DFT (r2SCAN) predicts that Cu4ZnCdSn2S8 [C2] has a volume of 20.5 Å³ per atom.
DFT-PBEsol gives Ni5Au2Sn [I4/mmm, tetragonal] a volume of 13.1 Å³ per atom.
DFT (r2SCAN) gives Mg3NbN3 [Cmcm, orthorhombic] a volume of 13.1 Å³ per atom.
DFT (r2SCAN) predicts that Ta2RhPt [Cmmm] has a volume of 15.9 Å³ per atom.
WC predicts that Mg2TiCd [P4/mmm] has a volume of 19.2 Å³ per atom.
rev-vdW-DF2 predicts that Cu2MoCl6 [R-3, rhombohedral] (+0.75% biaxial strain in the (0001) plane) has a volume of 21.8 Å³ per atom.
rev-vdW-DF2 gives AlBrI2 [P-1, triclinic] (at 4 GPa) a volume of 30.7 Å³ per atom.
DFT-PBEsol predicts that TiSe [Pnma] has a volume of 16.9 Å³ per atom. Experiment gives TiSe (Pnma) a volume of 17.56 Å³/atom (diffraction).
DFT (r2SCAN) predicts that NaSrHgBi [F-43m, cubic] (-4.5% biaxial strain in the (001) plane) has a volume of 28.8 Å³ per atom.
DFT-PBEsol predicts that Mo2WCo3AlGe2 [Pm, monoclinic] has a volume of 13.1 Å³ per atom.
DFT (r2SCAN) predicts that Bi2TeO6 [Aea2, orthorhombic] (-1.5% biaxial strain in the (001) plane) has a volume of 13.2 Å³ per atom.
DFT (LDA) predicts that Pb2MnWO6 [C2/m] (spins parallel) has a volume of 12.5 Å³ per atom.
SevenNet-0 (machine-learned potential) gives Pt2AgCu2In [P3m1, trigonal] a volume of 16.0 Å³ per atom.
DFT-PBEsol gives CoO [P63mc] (remark: not the ground state; doubtful) a volume of 9.2 Å³ per atom. Experimentally, CoO (Fm-3m) has a volume of 9.65 Å³/atom (diffraction).
DFT-PBEsol predicts that Zr2MnCu [Immm, orthorhombic] has a volume of 16.1 Å³ per atom.
PET-MAD-S 1.6+D3(BJ) (machine-learned potential) predicts that Na2LiCa6N3Se3 [C2/m, monoclinic] (-1.5% biaxial strain in the (100) plane) has a volume of 18.9 Å³ per atom.